Mn₂NiIn₃ (space group P4/mmm, no. 123)
functional: PBEsol+DMFT
computed band gap Eg: 0.00 eV

21H-silicon carbide (space group P3m1, no. 156)
functional: HSE06
computed band gap Eg: 2.50 eV
experimental value: SiC (phase not stated): band gap = 2.3 eV (298 K, one of two polymorphs)

CsHgAlF₆ (space group P312, no. 149)
functional: SCAN0
computed band gap Eg: 6.32 eV

C₁₂H₉NOS₂ (space group P2₁/c, no. 14), at 2 GPa
functional: HSE06+D3(BJ)
computed band gap Eg: 3.30 eV

ordered GaTe₀.₅S₀.₅ (space group R3m, no. 160)
functional: GW (G₀W₀@r2SCAN)
computed band gap Eg: 1.63 eV

Sc₅Co₄Pd (space group P4/mmm, no. 123), -3% isotropic strain within the (001) plane
functional: PBEsol
computed band gap Eg: 0.00 eV

Nb₆FeSb₂ (space group P6̄2m, no. 189), at the lattice parameters of Zr₆FeSb₂
functional: r2SCAN-L
computed band gap Eg: 0.00 eV

CuCNSe (space group P6₃mc, no. 186)
functional: HSE06
computed band gap Eg: 3.14 eV

InGe₂Te₃ (space group Immm, no. 71), +3% isotropic strain within the (001) plane
functional: PBEsol
computed band gap Eg: 0.00 eV

HfV₄C₄P (space group I4/mmm, no. 139)
functional: LDA
computed band gap Eg: 0.00 eV

ordered Ba₁.₅Sr₀.₅SnO₄ (space group Amm2, no. 38)
functional: DD-PBE0
computed band gap Eg: 5.04 eV

SrCaWO₅ (space group P1, no. 1)
functional: r²SCAN
computed band gap Eg: 3.94 eV

ZrCoNi₆ (space group P4/mmm, no. 123)
functional: AM05
computed band gap Eg: 0.00 eV

normal spinel magnesium aluminate, -0.75% uniaxial deformation along [111]
functional: DSH
computed band gap Eg: 9.04 eV

AcInOTe₂ (space group P4/nmm, no. 129)
functional: AM05
computed band gap Eg: 0.44 eV

V8CrMo (space group C2/m)
functional: PBEsol
computed band gap Eg: 0.00 eV

C₁₀H₉NO₂ (space group P2₁, no. 4)
functional: HISS
computed band gap Eg: 4.26 eV

C4H5ClN2O4 (space group P21/c)
functional: revPBE0
computed band gap Eg: 5.46 eV

CsBe₄As₃ (space group P4/mmm, no. 123)
functional: M06-SX
computed band gap Eg: 1.16 eV

NaYPo₂ (space group R3̄m, no. 166)
functional: TM
computed band gap Eg: 0.89 eV

Mo₃VSe₈ (space group Pmm2, no. 25)
functional: HSE06
computed band gap Eg: 0.00 eV

Mg₂Al₂Te₅ (space group P3̄m1, no. 164)
functional: optB88-vdW
computed band gap Eg: 0.91 eV

Sr2NiTeO6 (space group Immm), spins 120° spiral
functional: PBEsol
computed band gap Eg: 0.43 eV
experimental value: Sr2NiTeO6 (C2/m): optical gap = 3.97 eV (at room temperature, by diffuse reflectance, on a powder)

CoAg (space group R3̄m, no. 166), spin polarization neglected
functional: HSE06
computed band gap Eg: 0.00 eV